Compound & Space group & System & Theory & Remark & Work function [eV] & measured \\
\hline
CoFe & P-6m2 & (11-20) surface, 8.7 Å film & DFT-PBE & - & 4.1 & - \\
SnCuO2 & P4mm & sheet, 1 layer & DFT (LDA) & doubtful & 5.1 & - \\
tantalum tungsten nitride (TaWN$_2$) & P3m1 & (11-20) face, 9.0 Å thin film & DFT (LDA) & - & 4.5 & - \\
LuNi2B2C & I4/mmm & (100) surface, 6.8 Å film & DFT (LDA) & - & 4.6 & - \\
WMn2B4 & Immm & (010) surface, 4.6 Å film & DFT-PBE & - & 5.0 & - \\
VPtNi & Imm2 & (010) surface, 7.3 Å film & DFT-PBE & - & 4.5 & - \\
NbWS$_2$Se$_2$ & Cm & two-dimensional (2D) nanosheet, 1L & optB88-vdW & doubtful & 6.0 & - \\
Ag & Fm-3m & (001) surface, 12.0 Å film & DFT (LDA) & - & 4.7 & work function = 4.64 eV (fcc, single crystal, (001) face) \\
intermetallic AgCu$_2$AuSn$_2$ & I4mm & (100) face, 4.2 Å thin film & DFT-PBE & - & 4.2 & - \\
GaSb (gallium(III) antimonide) & - & (11-20)-oriented film, ~8 Å thick, outermost Sb replaced by N & DFT (LDA) & doubtful & 5.0 & - \\
HfTiGeSi$_3$ & - & (100)-oriented film, film thickness ~9 Å, plane indexed on the ordered lattice, Pt replacing the outermost Ge atoms & DFT-PBE & - & 4.2 & - \\
Nb$_2$Cr$_2$CN & P4mm & (110) face, 4.3 Å thin film & DFT (r2SCAN) & doubtful & 3.9 & - \\
intermetallic Y$_2$Ni$_2$Al & Immm & (100) face, 4.1 Å thin film & AM05 & - & 2.9 & - \\
intermetallic YMnAl & - & (100)-oriented film, film thickness ~10 Å, plane indexed on the ordered lattice, As replacing the outermost Al atoms & DFT-PBE & doubtful & 3.4 & - \\
ZrS2 & - & Bi substituting for S in a sheet, 1 in 24 & DFT-PBEsol & doubtful & 5.5 & - \\
tantalum niobium nitride (TaNbN$_2$) & P-6m2 & (11-20) face, 8.8 Å thin film & DFT (LDA) & - & 4.5 & - \\
C54 TiSi2 & Fddd & (100) surface, 6.0 Å film & DFT-PBE & - & 4.0 & TiSi2 (Fddd): work function = 3.95 eV \\
GeYSbTe$_4$ & - & neutral missing Sb atom (VSb) in a sheet, 28-atom simulation cell & DFT-PBE & doubtful & 5.1 & - \\
intermetallic Pt$_2$CdZn & P4/mmm & (110) face, 4.1 Å thin film & DFT (LDA) & - & 4.7 & - \\
hcp yttrium & P6$_3$/mmc & (10-10) face, 9.3 Å thin film & DFT-PBE & - & 3.3 & Y (P63/mmc): work function = 3.1 eV (photoelectric measurement) \\
MgAg2La & - & (110) film, about 10 Å thick (on the ordered crystal's own axes) & DFT (r2SCAN) & - & 2.6 & - \\
Ru$_2$PAs & Pmn2$_1$ & (010) face, 5.6 Å thin film & PW91 & - & 4.6 & - \\
lithium-intercalated graphite (LiC$_6$) & - & (10-10) face, 3.7 Å thin film & DFT-PBEsol & - & 6.2 & - \\
BaPSe3 & P21/c & (010) surface, 12.2 Å film & PBE+D3 & - & 4.3 & - \\